α-cristobalite SiO2 (P41212) by PBE => unit-cell parameter a 5.091 Å, lattice parameter c 7.110 Å [experiment: a = 4.969, c = 6.925 Å (α-cristobalite)]
Ga3Al3As5Sb (P3m1), Si substituting for Ga (site 2 of 3), 16.7% Si by PBE => unit-cell parameter a 4.147 Å, lattice parameter c 19.97 Å, mean dopant-site bond length (CN = 4) 2.451 Å, per-atom volume change ΔV/V0 -0.175 %
monoclinic Pt2AuAg (C2/m) by PBEsol => unit-cell parameter a 9.518 Å, cell parameter along the b axis 2.787 Å, lattice parameter c 4.821 Å, ρ_calc 18.31 g/cm^3, average nearest-neighbor distance ⟨dNN⟩ 2.783 Å, conventional-cell β 99.76 deg
trigonal Ti3CN2 (P-3m1) by PBEsol => unit-cell parameter a 2.995 Å, lattice parameter c 7.331 Å, ρ_calc 5.353 g/cm^3, average nearest-neighbor distance ⟨dNN⟩ 2.109 Å, min. internuclear distance 2.102 Å
orthorhombic InGaPSb (Pmm2) by PBEsol => unit-cell parameter a 4.186 Å, cell parameter along the b axis 4.254 Å, lattice parameter c 6.030 Å
CdZnTe2 (P3m1), In substituting for Cd, 25% In by r²SCAN => unit-cell parameter a 4.462 Å, lattice parameter c 7.528 Å, mean dopant-site bond length (CN = 4) 2.925 Å, per-atom volume change ΔV/V0 1.856 %
Pt2Si (I4/mmm), Ge substituting for Si, 1 in 8 by PBE => unit-cell parameter a 3.980 Å, lattice parameter c 6.039 Å, mean dopant-site bond length (CN = 8) 2.546 Å, per-atom volume change ΔV/V0 0.996 %
rhombohedral BiSbSe2Te (R3m) by r²SCAN+D3(BJ) => unit-cell parameter a 4.174 Å, lattice parameter c 29.61 Å, ρ_calc 6.873 g/cm^3, average nearest-neighbor distance ⟨dNN⟩ 2.900 Å, average interlayer spacing 9.870 Å [experiment: a = 4.16, c = 29.41 Å (powder XRD of crushed crystals)]
orthorhombic BaSnZr2O6 (Pmm2) by r²SCAN => unit-cell parameter a 4.170 Å, cell parameter along the b axis 8.353 Å, lattice parameter c 4.238 Å
cubic AgSn2 (Fm-3m), Ga_Sn defect, on 1 of 16 sublattice sites by r²SCAN => unit-cell parameter a 6.707 Å, mean dopant-site bond length (CN = 4) 2.823 Å, per-atom volume change ΔV/V0 -1.406 %
hcp Ru (P63/mmc) by PBEsol => unit-cell parameter a 2.689 Å, lattice parameter c 4.249 Å, ρ_calc 12.62 g/cm^3, average nearest-neighbor distance ⟨dNN⟩ 2.631 Å, min. internuclear distance 2.631 Å [experiment: a = 2.704, c = 4.282 Å (hcp, 298 K), density 12.3 g/cm³ (hcp, 300 K)]
tetragonal ordered Ga0.125Al0.875As (P-4m2) by r²SCAN => unit-cell parameter a 8.028 Å, lattice parameter c 5.677 Å
orthorhombic Co3Al2GeO8 (Imm2) by PBEsol => unit-cell parameter a 5.565 Å, cell parameter along the b axis 5.801 Å, lattice parameter c 8.305 Å
monoclinic HfTiIr2Si4 (Pm), Pd_Ir defect (site 1 of 2), on 1 of 8 sublattice sites by PBEsol => unit-cell parameter a 4.705 Å, cell parameter along the b axis 3.850 Å, lattice parameter c 6.434 Å, mean dopant-site bond length (CN = 7) 2.671 Å, per-atom volume change ΔV/V0 0.443 %
rhombohedral SnSi3C2Ge2 (R3m) by PBEsol => unit-cell parameter a 3.602 Å, lattice parameter c 35.99 Å
orthorhombic TiW2 (Fmmm) by PBEsol => unit-cell parameter a 3.138 Å, cell parameter along the b axis 4.489 Å, lattice parameter c 13.34 Å, ρ_calc 14.69 g/cm^3, average nearest-neighbor distance ⟨dNN⟩ 2.711 Å, min. internuclear distance 2.701 Å
orthorhombic Li2AgAlN2 (Pmn21) by PBE => unit-cell parameter a 3.218 Å, cell parameter along the b axis 8.269 Å, lattice parameter c 4.843 Å, ρ_calc 4.555 g/cm^3, average nearest-neighbor distance ⟨dNN⟩ 1.995 Å, min. internuclear distance 1.847 Å
A15 Nb3Pb (Pm-3n), Bi substituting for Pb, 1 in 8 by PBE => unit-cell parameter a 5.368 Å, mean dopant-site bond length (CN = 12) 3.003 Å, per-atom volume change ΔV/V0 0.058 %
hexagonal Mn3Ir (P63/mmc) by PBE => unit-cell parameter a 5.166 Å, lattice parameter c 4.042 Å
VSi2, slab model of the (0001) surface, thickness ≈ 8 Å by PBE (remark: doubtful) => unit-cell parameter a 4.577 Å, cell parameter along the b axis 7.928 Å, average nearest-neighbor distance ⟨dNN⟩ 2.482 Å, height difference Δz between the highest and lowest atoms 6.474 Å
rhombohedral BiSbTe3 (R3m) by PBE+D3(BJ) => unit-cell parameter a 4.322 Å, lattice parameter c 29.97 Å, ρ_calc 7.330 g/cm^3, average nearest-neighbor distance ⟨dNN⟩ 3.058 Å, average interlayer spacing 9.991 Å
trigonal Nb3W2C2N3 (P3m1), B_C defect (site 1 of 2), 25% B-doped by PBE => unit-cell parameter a 2.956 Å, lattice parameter c 14.43 Å, mean dopant-site bond length (CN = 6) 2.253 Å, per-atom volume change ΔV/V0 0.887 %
monoclinic YScN2 (C2/m), Hf_Y defect, on 1 of 8 sublattice sites by PBEsol => unit-cell parameter a 10.89 Å, cell parameter along the b axis 3.286 Å, lattice parameter c 5.697 Å, mean dopant-site bond length (CN = 6) 2.248 Å, per-atom volume change ΔV/V0 -1.797 %
Rb2MnS2 (Ibam), Ba substituting for Rb, 12.5% Ba by PBE => unit-cell parameter a 7.059 Å, cell parameter along the b axis 13.28 Å, lattice parameter c 6.322 Å, mean dopant-site bond length (CN = 10) 3.468 Å, per-atom volume change ΔV/V0 -2.678 %